Calculated properties

CdAgCsO₂ in C2/m
functional: CAM-B3LYP
calculated band-gap energy: 5.28 eV

cadmium germanium nitride in I4̄2d, under biaxial strain of +1.6% in the (001) plane, other dimensions fixed
functional: DFT-HSE06
calculated band-gap energy: 1.84 eV

Ga₄Te₃Se₃ in P1, pressure: 8 GPa
functional: r2SCAN+D4
calculated band-gap energy: 1.23 eV

corundum-type vanadium sesquioxide in R3̄c, under biaxial strain of -3.6% in the (101̄0) plane, other dimensions fixed
functional: DFT-HSE06
remark: doubtful
calculated band-gap energy: 0.83 eV
experiment: unstrained V2O3 (C2/c): band gap = 0.6 eV (at an unstated temperature)

FrRbK2OI2 in I4mm
functional: DFT-HSE06
calculated band-gap energy: 2.37 eV

AlGaIn₂Se₄ in C2, (001) in-plane biaxial strain of +3%
functional: DFT-HSE06
calculated band-gap energy: 1.97 eV

Ba2GaNbO6 in Fm-3m, +3% biaxial strain in the (111) plane, other dimensions held
functional: DFT-PBEsol
calculated band-gap energy: 3.17 eV

lutetium titanate in C2/m, [001] axis strained uniaxially by -1.5%
functional: DFT-HSE06
calculated band-gap energy: 5.65 eV

Pb₂AgBr₅ in C2/c
functional: DFT-PBEsol
calculated band-gap energy: 1.76 eV

Zr2Co2Ag in C2/m
functional: DFT-HSE06
remark: doubtful: it relaxed to a cell whose proportions differ from the given one's by over 8%
calculated band-gap energy: 0.00 eV

Bi₃Sr₆IBr₂ in C2/m, (001) in-plane biaxial strain of +1.5%
functional: DFT-HSE06
calculated band-gap energy: 1.34 eV

dititanium nitride in P3̄m1
functional: BEEF-vdW
calculated band-gap energy: 0.00 eV

Hg₂Cd₂BeTe₅ in P1
functional: mBEEF
calculated band-gap energy: 0.80 eV

Ti₃Se in Cmcm, cell parameters taken from Ti₃S
functional: DFT-HSE06
calculated band-gap energy: 0.00 eV

Sn₂Zn₂S₃Se in R3m
functional: DFT-HSE06
calculated band-gap energy: 0.59 eV

zinc blende indium nitride
functional: MS2
calculated band-gap energy: 0.00 eV
experiment: band gap = 0.61 eV (zincblende, direct)

Sc3Al3P2O6 in C2/m
functional: DSH
calculated band-gap energy: 2.59 eV

RbCsGeCl₄ in I4mm
functional: SCAN
calculated band-gap energy: 1.83 eV

L12 Mn3Pt in Pm-3m, -1.2% uniaxial strain along [110]
functional: DFT-r2SCAN
calculated band-gap energy: 0.00 eV
experiment: unstrained Mn3Pt (cubic L1_2, Pm-3m): band gap = 0 eV (metallic, no gap)

CdZn₃Mg₂Se₂Te₄ in C2
functional: DD-r2SCANH
calculated band-gap energy: 2.48 eV

ZnPb₂SSe₂ in Imm2
functional: r2SCAN+SOC
calculated band-gap energy: 0.00 eV

Ba4P2O in Cmce, +1% biaxial strain in the (001) plane, other dimensions held
functional: DFT-r2SCAN
calculated band-gap energy: 1.29 eV

SnGe in C2/m
functional: vdW-DF-cx
calculated band-gap energy: 0.00 eV

TaZr₃C₂N₂ in R3̄m, under biaxial strain of +3% in the (0001) plane, other dimensions fixed
functional: DFT-HSE06
calculated band-gap energy: 0.00 eV

Pb₃Ge₇ in R3m, cell parameters taken from Sn₃Ge₇
functional: DFT-HSE06
calculated band-gap energy: 0.00 eV

GaScN₂ in P2/m
functional: DFT-r2SCAN
calculated band-gap energy: 1.68 eV

V₂Nb₅ in R3̄m
functional: HISS
calculated band-gap energy: 0.00 eV

Ga3BP3Sb in Amm2, on the lattice of Al3BP3Sb
functional: GW (G0W0@PBE)
calculated band-gap energy: 1.41 eV

GaInAs₂ in I4̄2d
functional: rev-vdW-DF2
calculated band-gap energy: 0.00 eV
experiment: Ga0.5In0.5As (alloy): band gap = 0.8 eV (polycrystal, 100 K, direct, n = 5e16 to 2.5e18 cm-3, photoconductivity)

hexagonal zinc telluride in P6₃mc, under biaxial strain of +3% in the (112̄0) plane, other dimensions fixed
functional: DFT-PBEsol
calculated band-gap energy: 0.88 eV
experiment: ZnTe (P63mc): band gap = 2.3 eV (nanostructure, micro-photoluminescence of single nanowires at room temperature)

zinc blende aluminum nitride, +3.6% shear, axes [001] and [110]
functional: DFT (LDA)
calculated band-gap energy: 3.07 eV
experiment: unstrained AlN (zincblende, F-43m): band gap = 5.34 eV

silver gallium telluride in R3m
functional: r2SCAN+SOC
calculated band-gap energy: 0.00 eV
experiment: AgGaTe2 (chalcopyrite, I-42d): band gap = 1.32 eV (298 K, direct)